First-principles data

With r2SCAN+D4, we obtain for rhombohedral bismuth ferrite a cell parameter a of 5.564 Å and a lattice constant c of 13.786 Å. Experiment gives BiFeO3 (R3c) a = 5.571, c = 13.858 Å (rhombohedrally distorted perovskite, single crystal, hexagonal setting, single-crystal diffraction).

With PBE0, we obtain for KBO₂ (potassium metaborate) (R3̄c, rhombohedral) a calculated E_g of 6.60 eV.

Calculations on alpha-cobalt(II) iodide with r2SCAN+rVV10, corrected for spin-orbit coupling yield a formation energy from the elements of -0.24 eV/atom. Experiment gives CoI2 (P-3m1) a formation enthalpy of -88.7 kJ/mol, or -0.306 eV/atom (298 K).

Calculations on pyrochlore neodymium zirconate with optB88-vdW yield a v_L of 6.77 km/s, a transverse elastic wave velocity of 3.78 km/s and a Debye characteristic temperature of 519 K. In the lab, it shows a Debye temperature of 514 K (pyrochlore, powder, calorimetric, heat capacity).